LDA gives FePt3Ni2 (space group P-1) (C2/m order) a net spin moment of 0.9 Bohr magnetons per atom. DSH predicts that MgVO3 (space group Cmcm, #63) has a net spin moment of 0.2 Bohr magnetons per atom. r2SCAN gives Ta5VPt2 (space group P-4m2) (spins ferromagnetic) a net spin moment of 0.1 Bohr magnetons per atom. PBEsol predicts that Ti4MoCu3 (space group P4/mmm, #123) (-2.4% strain along the [100] axis, no transverse cell relaxation) has a net spin moment of 0.2 Bohr magnetons per atom. LDA predicts that W4Mn3 (space group R-3m) has a net spin moment of 0.6 Bohr magnetons per atom. r2SCAN gives Sc2V2O7 (space group C2/m, #12) (ferromagnetic order) a net spin moment of 0.2 Bohr magnetons per atom. WC predicts that VHg (space group R-3m, #166) (remark: not the ground state) has a net spin moment of 0.0 Bohr magnetons per atom. LDA gives AgMnI4 (space group C2, #5) (remark: not the ground state) a net spin moment of 0.0 Bohr magnetons per atom. LDA (VWN) predicts that MnMoP2 (space group P63/mmc, #194) has a net spin moment of 0.4 Bohr magnetons per atom. LDA+U+SOC gives RbGdSeS (space group P2/m, #10) a net spin moment of 1.7 Bohr magnetons per atom. AM05 gives HfMnCoRh (space group F-43m, #216) a net spin moment of 1.2 Bohr magnetons per atom. r2SCAN predicts that Mn2FePtPd2 (space group P4mm, #99) (+1.5% uniaxial deformation along [110]) (remark: not the ground state) has a net spin moment of 2.1 Bohr magnetons per atom. HSE06 predicts that UPtIn (space group P-62m, #189) (+4.5% (10-10) biaxial strain) has a net spin moment of 0.9 Bohr magnetons per atom. Measurements on unstrained UPtIn (Fe2P type, P-62m) find a saturation moment per atom of 0.0833 μB (polycrystal, 4.2 K, spontaneous moment). HSE06 predicts that CsNpAgS3 (space group Cmcm) has a net spin moment of 0.5 Bohr magnetons per atom. HSE06 predicts that Na2PdNiO4 (space group P2/m, #10) (↑↑↓ spin order) has a net spin moment of 0.1 Bohr magnetons per atom. HSE06 gives In2Ga2ZnCuO8 (space group Pm, #6) (+2% strain along the [010] axis, no transverse cell relaxation) a net spin moment of 0.1 Bohr magnetons per atom. HSEsol gives manganese arsenide (space group Pnma, #62) (in the MnP lattice) a net spin moment of 1.0 Bohr magnetons per atom. Experiment gives unstrained MnAs (P63/mmc) a saturation moment per atom of 1.8 μB (polycrystal, 2 K, SQUID magnetometry). r2SCAN gives Cd5CuO6 (space group P31m, #157) a net spin moment of 0.1 Bohr magnetons per atom. r2SCAN-L predicts that Fe3Pt2PdNi6 (space group Pmm2, #25) has a net spin moment of 1.2 Bohr magnetons per atom. LDA predicts that ScCr2Ge2 (space group I4/mmm, #139) has a net spin moment of 0.0 Bohr magnetons per atom. N12 predicts that nickel niobate (space group P-421m, #113) has a net spin moment of 0.2 Bohr magnetons per atom. HSE06 gives VMo2Se4Te2 (space group P3m1, #156) (in the NbMo2Se4Te2 lattice) a net spin moment of 0.1 Bohr magnetons per atom. PBEsol predicts that FeCo3Ni3 (space group P63/m, #176) (-3.6% (0001) biaxial strain) has a net spin moment of 1.3 Bohr magnetons per atom. HSE06 predicts that Cd2Mn2SeTe3 (space group P3m1) has a net spin moment of 1.2 Bohr magnetons per atom. PBEsol gives K6Fe2O5 (space group Cm) (+0.8% uniaxial strain along [001]) a net spin moment of 0.0 Bohr magnetons per atom. WC gives Co8Pt (space group I4/mmm, #139) a net spin moment of 1.5 Bohr magnetons per atom. PBEsol predicts that MnAg8Cu2 (space group C2/m, #12) has a net spin moment of 0.4 Bohr magnetons per atom. PBEsol predicts that Mn13Fe3 (space group Amm2) (remark: doubtful) has a net spin moment of 0.1 Bohr magnetons per atom. r2SCAN-L predicts that TiFe3In2 (space group P4/mmm, #123) (remark: doubtful) has a net spin moment of 0.8 Bohr magnetons per atom. r2SCAN predicts that LaNd2SnO (space group P4/mmm) (+2% biaxial strain in the (001) plane) (remark: doubtful: the cells may be in different spin or electronic states, so their differences needn't come from the stated change) has a net spin moment of 1.6 Bohr magnetons per atom. PBEsol+SOC gives B2 cobalt monosilicide a net spin moment of 0.2 Bohr magnetons per atom. PBEsol gives Mn3CoNi4 (space group P4/mmm) (-1.5% biaxial strain in the (001) plane) a net spin moment of 0.9 Bohr magnetons per atom.